| compound | symmetry | system | functional | volume [Å^3/atom] | lab value |
|---|---|---|---|---|---|
| zinc-blende CdSe | - | (111) in-plane biaxial strain of -0.75% | PET-OMat-S (machine-learned potential) | 29.6 | unstrained CdSe (P63mc): volume = 28.05 Å³/atom (diffraction) |
| LiNbO3-type TiFeO3 | - | (0001) in-plane biaxial strain of -0.5% | GGA-PBE | 10.4 | unstrained TiFeO3 (R-3): volume = 10.53 Å³/atom (diffraction) |
| monoclinic ordered Ge1.5Si1.5N4 | Pm, monoclinic | (010) in-plane biaxial strain of +1% | PET-OMat-S (machine-learned potential) | 11.8 | - |
| B2 RhIn | - | - | GGA-PBE | 17.1 | volume = 16.32 Å³/atom (diffraction) |
| monoclinic RuNi3Ge2Si2 | Pm, monoclinic | (001) in-plane biaxial strain of -1% | GGA-PBE | 13.3 | - |
| orthorhombic PbSi3CGe3 | Pmm2, orthorhombic | - | PET-OMat-S (machine-learned potential) | 20.9 | - |
| rhombohedral ordered LiTa0.5Nb0.5O3 | R-3, rhombohedral | uniaxially strained by +1% along [11-20] | GGA-PBEsol | 10.6 | - |
| tetragonal ScPS4 | I-4, tetragonal | - | AM05 | 23.8 | - |
| hexagonal NiTe | - | - | vdW-DF-cx | 18.0 | volume = 18.15 Å³/atom (diffraction) |
| MoSeTe | Amm2 | - | rev-vdW-DF2 | 22.8 | - |
| 10H-SiC | P3m1, trigonal | uniaxially strained by -1% along [0001] | SevenNet-0 (machine-learned potential) | 10.4 | unstrained SiC (P3m1): volume = 10.34 Å³/atom (diffraction) |
| simple cubic Ge | Pm-3m, cubic | - | GGA-PBE | 19.9 | Ge (Fd-3m): volume = 22.64 Å³/atom (298 K, diffraction) |